Simulation summary

We ran GGA-PBE on Sr2TiSnO6 (Fm-3m) and found that its lattice constant a is 8.045 Å, its density is 5.586 g/cm³, its mean distance to the nearest neighbour is 2.151 Å, its shortest distance from O to its first shell of neighbours is 1.966 Å and its longest distance from O to its first shell of neighbours is 2.056 Å.
As measured, RbSO2F (P21/m) has a = 7.175, b = 5.859, c = 4.842 Å (on the paper's own axes). When RbSO2F (rubidium fluorosulfite) (P21/m) (-1% biaxial strain parallel to (001)) is calculated with GGA-PBEsol, the lattice constant a is 4.678 Å, the lattice constant b is 5.869 Å, the lattice constant c is 7.140 Å, the density is 2.976 g/cm³, the mean distance to the nearest neighbour is 1.825 Å and the shortest distance from S to its first shell of neighbours is 1.476 Å.
When ordered Hf0.375Zr0.375Ti0.25O2 (C2) (-1% biaxial strain parallel to (010)) is calculated with GGA-PBE, the lattice constant a is 11.39 Å, the lattice constant b is 5.108 Å, the lattice constant c is 10.01 Å, the density is 7.252 g/cm³, the mean distance to the nearest neighbour is 1.981 Å and the shortest distance from Ti to its first shell of neighbours is 1.836 Å.
Experiment gives ZrTe (Pnma) a = 7.391, b = 3.772, c = 6.943 Å (293 K, diffraction, on the paper's own axes). We ran GGA-PBE on MnP-type zirconium monotelluride (Pnma) (uniaxial strain ε = +0.5% along [100]) and found that its lattice constant a is 7.446 Å, its lattice constant b is 3.777 Å, its lattice constant c is 6.989 Å, its density is 7.393 g/cm³, its mean distance to the nearest neighbour is 2.883 Å and its shortest distance from Zr to its first shell of neighbours is 2.883 Å.
When ordered Sn0.5Ge0.5Se (R-3m) is calculated with GGA-PBEsol, the lattice constant a is 4.060 Å, the lattice constant c is 20.00 Å, the density is 6.095 g/cm³ and the mean distance to the nearest neighbour is 2.842 Å.
We ran GGA-PBE on a free-standing 2D crystal of BiSb3Te6 and found that its lattice constant a is 4.338 Å, its lattice constant b is 7.533 Å, its mean distance to the nearest neighbour is 3.044 Å and its height between the outermost atoms is 7.474 Å.
When CoTbB4 (Pbam) is calculated with GGA-PBE, the lattice constant a is 5.902 Å, the lattice constant b is 11.44 Å and the lattice constant c is 3.393 Å.
When ordered Ge0.25Si0.75O2 (C2) (+2% biaxial strain parallel to (001)) is calculated with r²SCAN, the lattice constant a is 7.209 Å, the lattice constant b is 7.200 Å, the lattice constant c is 6.956 Å, the density is 2.620 g/cm³, the mean distance to the nearest neighbour is 1.626 Å and the shortest distance from Ge to its first shell of neighbours is 1.737 Å.